A sheet of W2Te3S (-1.5% biaxial strain in its plane) was studied in PBEsol (remark: doubtful), where its ionization potential equals 5.1 eV.
Within PBEsol, tetragonal lead titanium oxide (remark: doubtful) is found to have a Poisson's ratio νH in the Hill approximation of 0.258 and a polycrystalline longitudinal sound velocity of 4.235 km/s. Measurements on it find a Poisson's ratio of 0.2 (tetragonal perovskite).
HfO2 (space group P42/nmc) (-1% biaxial strain in the (110) plane) was studied in WC (remark: without LO-TO splitting), where its highest Γ-point phonon frequency equals 677 1/cm. As measured, unstrained HfO2 (P21/c) has a highest zone-centre phonon of 773 cm⁻¹ (Raman scattering).
Ca2Cu3O5 (space group Immm) was studied in CHGNet 0.3.0 (machine-learned potential), where its lowest q = 0 optical phonon frequency ν_opt (minus sign if imaginary) equals -166.3 1/cm.